First-principles data

vdW-DF3-opt2 predicts that Bi3SmO4Cl4 in Pmm2, #25 has a volume per atom of 18.4 Å3/atom.
r2SCAN+rVV10 predicts that ReLi2I6 in P-62m, #189 has a crystal density of 5.43 g cm⁻³ and a cohesive energy E_c of 2.79 eV atom⁻¹.
r²SCAN gives hexagonal Li3Sb in P63/mmc a formation enthalpy of -0.74 eV atom⁻¹.
r2SCAN+rVV10 predicts that Ge3As3Te2 in R-3m, #166 has a formation enthalpy of -0.02 eV atom⁻¹.
r²SCAN predicts that Nb3Sr2Li2O10 in I4/mmm, #139 has a formation enthalpy of -2.99 eV atom⁻¹.
r²SCAN gives Ag2HfS3 in C2/c a formation enthalpy of -0.88 eV atom⁻¹.
r²SCAN gives Mn2CuO4 in Imma, #74 a volume per atom of 10.3 Å3/atom. When Mn2CuO4 (Fd-3m) is measured, the volume is 10.25 Å³/atom (diffraction).
HSE06 predicts that EuBa2O3 in Cmcm, #63 has a HSE06 band gap of 1.21 eV.
HSE06 predicts that Ag2BaF8 in I422, #97 has a computed E_g of 3.76 eV.
r2SCAN+U gives RuFeO4 in Cmmm, #65 a volume per atom of 10.5 Å3/atom.
r²SCAN gives Li2PtSi in F-43m a volume per atom of 12.6 Å3/atom.
PBEsol predicts that Sn4NdSb4 in P3m1, #156 has a crystal density of 6.87 g cm⁻³ and a density of states at the Fermi level of 0.32 per eV per atom.
r2SCAN+rVV10 gives SnPdTl2S4 in I4/mcm, #140 a magnetization M of 0.00 μ_B/atom.
HSE06 gives SnTiAl2O6 in P-3, #147 a computed lowest direct bandgap of 3.41 eV.
an optimally tuned hybrid with spin-orbit coupling predicts that CuLaS2 in P2_1/c, #14 has a computed E_g of 2.48 eV.
HSE06 gives MoNaSi2O6 in P-1, #2 a magnetization M of 0.00 μ_B/atom.
r²SCAN predicts that Ti6Si2B in P-62m has a computed E_g of 0.00 eV.
r²SCAN predicts that Co4Y2Ba2O11 in P4/mmm, #123 has a formation enthalpy of -2.27 eV atom⁻¹.
r2SCAN+rVV10 gives SnMgCs2Po4 in I-42m, #121 a volume per atom of 40.9 Å3/atom.
HSE06 predicts that CsBiHgTe3 in Cmcm has a computed E_g of 1.09 eV.
r2SCAN+rVV10 gives HgRbCl3 in P4/mmm, #123 a formation enthalpy of -1.47 eV atom⁻¹.
r2SCAN+rVV10 gives CsAu3Tl2As2 in R-3m a volume per atom of 27.1 Å3/atom.
r2SCAN+rVV10 gives Tl2Ag2SnTe4 in P2/c a volume per atom of 31.7 Å3/atom.
r2SCAN+rVV10 predicts that BiTl3S3 in R3m, #160 has a crystal density of 7.81 g cm⁻³, an energy relative to the most stable decomposition products of 54 meV atom⁻¹ and a cohesive energy E_c of 3.11 eV atom⁻¹.